DFT results

| Compound | Symmetry | System | Method | Result | expt. |
|---|---|---|---|---|---|
| Nb2Pd3 | Immm, orthorhombic | - | HSEsol | mean density of states in a window of roughly ±0.2 eV centred on E_F 0.555 states/eV per atom | - |
| alpha-PbO2-type titania | - | [001], [100] shear strain component = +1.8% | DFT (PBEsol) | total (electronic + ionic) dielectric constant 68.3 | unstrained TiO2 (rutile, P42/mnm): static permittivity = 173 (single crystal, along the principal crystal axis) |
| LiInMn2Sn2 | Imma | - | DFT (r2SCAN) | cell volume per atom 21.5 Å³ per atom | - |
| MgMnCo2 | P4/mmm, tetragonal | -2.25% biaxial strain parallel to (001), zero out-of-plane strain | DFT (r2SCAN) | magnetic moment 0.97 μ_B/atom | - |
| Hf3ZnAl2 | P4/mmm, tetragonal | - | DFT (PBEsol) | elastic constant C33 150.1 GPa; elastic constant C44 95.48 GPa; intraband plasma frequency ω_p (isotropic average) 4.840 eV; ω_p (basal plane) 5.369 eV; c-axis Drude plasma frequency 3.551 eV; ρ_0λ averaged over transport directions 10.19 10⁻¹⁶ Ω m² | - |
| CdHgTe2 | R3m, rhombohedral | - | vdW-DF2 | cell volume per atom 40.7 Å³ per atom | - |
| FrRbK2OBr2 | I4mm, tetragonal | - | DFT (LDA) | E_f -1.68 eV/atom | - |
| Sc2S | P4/nmm | - | DFT (r2SCAN) | mean density of states in a window of roughly ±0.2 eV centred on E_F 0.715 states/eV per atom; intraband plasma frequency ω_p (isotropic average) 2.647 eV; ω_p (basal plane) 2.597 eV; c-axis Drude plasma frequency 2.745 eV; ρ_0λ averaged over transport directions 23.62 10⁻¹⁶ Ω m²; basal-plane resistivity scaling figure of merit (ρ_0λ) 25.04 10⁻¹⁶ Ω m² | - |
| W5TiN6 | P3m1, trigonal | - | AM05 | cell volume per atom 11.5 Å³ per atom | - |
| WRu3Si4 | R3, rhombohedral | at the lattice parameters of WRu3Ge4 | SevenNet-l3i5 (machine-learned potential) | lowest zone-center optical phonon frequency (negative if imaginary) 107.8 cm⁻¹ | - |
| H2CdO2 | Cm | +3% biaxial strain in the (001) plane, other dimensions held | GW (G0W0 from PBEsol) | theoretical band gap 3.27 eV | H2CdO2 (P-3m1): band gap = 4.45 eV (nanostructure, 40 nm, optical absorption) |
| Ba2ZrTiO6 | Fm-3m, cubic | - | DFT (PBEsol) | Debye temperature from elastic wave velocities 568.1 K | - |
| GaAl3As4 | P3m1, trigonal | at the lattice parameters of InAl3As4 | rev-vdW-DF2 | theoretical E_g (direct) 0.675 eV | unstrained Ga0.25Al0.75As (alloy, F-43m): smallest direct gap = 2.42 eV (300 K, Schottky barrier photoresponse) |
| CaTiO3 | R-3 | - | HSE06+BSE | lowest direct exciton binding energy 0.952 eV; lowest bright exciton energy 4.487 eV; refractive index at 589 nm including excitonic effects 2.196 | CaTiO3 (perovskite, orthorhombic, Pnma): refractive index = 2.4 (at 589 nm, mean index) |
| RbKI2O6 | Pm, monoclinic | - | vdW-DF3-opt2 | theoretical E_g (direct) 2.091 eV | - |
| ScRuGa | Imma, orthorhombic | - | r2SCAN+SOC | cell volume per atom 16.4 Å³ per atom | - |
| TaNiCuAl | F-43m, cubic | - | PBEsol+DMFT | largest local d moment surviving at long times in the paramagnet 0.032 μ_B; largest instantaneous d-shell magnetic moment 1.017 μ_B; quasiparticle mass enhancement 1/Z 1.092 | - |
| WPtRu | P4/nmm, tetragonal | - | DFT (r2SCAN) | phonon resistivity ρ_ph parallel to c at T = 300 K 41.07 μΩ·cm; dimensionless electron–phonon coupling λ_el-ph 0.305; electronic mean free path ℓ at 300 K 8.745 nm | - |
| YScIn2N4 | I-4m2, tetragonal | - | B1WC | theoretical E_g (direct) 2.278 eV | - |
| Ca2Na2SeTeF2 | P4mm, tetragonal | - | HISS | Debye temperature from elastic wave velocities 262.8 K | - |
| D022 tantalum trialuminide | - | - | OFR2 | cell volume per atom 15.5 Å³ per atom | volume = 15.75 Å³/atom (293 K, diffraction) |
| PbSn3Se4 | Cmmm | - | vdW-DF3-opt2 | E_f -0.50 eV/atom | - |
| BeZnSi2P4 | I-4, tetragonal | - | DFT (PBEsol) | bulk modulus B 95 GPa | - |
| MgCd4O5 | I-4, tetragonal | uniaxial strain ε = -2.25% along [001] | DFT (PBEsol) | cell volume per atom 15.1 Å³ per atom | - |
| Ba2Ag2CoO2Se2 | I4/mmm | - | mBEEF | mean density of states in a window of roughly ±0.2 eV centred on E_F 0.233 states/eV per atom; spin polarisation near the Fermi level -78.59 %; highest spin magnetic moment among all atomic sites 2.434 μ_B | ordered moment = 3.97 μB (for Co, 5 K, powder neutron diffraction) |
| NaLi2AsBr6 | R-3, rhombohedral | - | PET-OMat-S (machine-learned potential) | E_f -1.23 eV/atom | - |
| ZnMnF6 | R-3, rhombohedral | - | hybrid DFT (HSE06) | magnetic moment 0.38 μ_B/atom | saturation moment per atom = 0.359 μB (LiSbF6 type, 4.2 K, magnetization vs 1/H) |
| InAl3P2Sb2 | Amm2, orthorhombic | - | PET-MAD-S 1.6 (machine-learned potential) | transverse sound velocity v_t of the polycrystalline aggregate 2.795 km/s; Debye temperature from elastic wave velocities 313.1 K | - |
| InBiS | C2/m, monoclinic | - | PET-OMat-S+D3(BJ) (machine-learned potential) | highest Γ-point phonon frequency of the simulation cell 259.6 cm⁻¹ | - |
| BiSbS2Br2 | P-1, triclinic | - | rVV10 | conduction-band effective mass 0.26 m_0 | - |
| NiAlH6 | R-3, rhombohedral | - | DFT (PBEsol) | E_f 0.09 eV/atom | - |
| GaSCl | R3m, rhombohedral | - | rev-vdW-DF2 | cell volume per atom 23.4 Å³ per atom | - |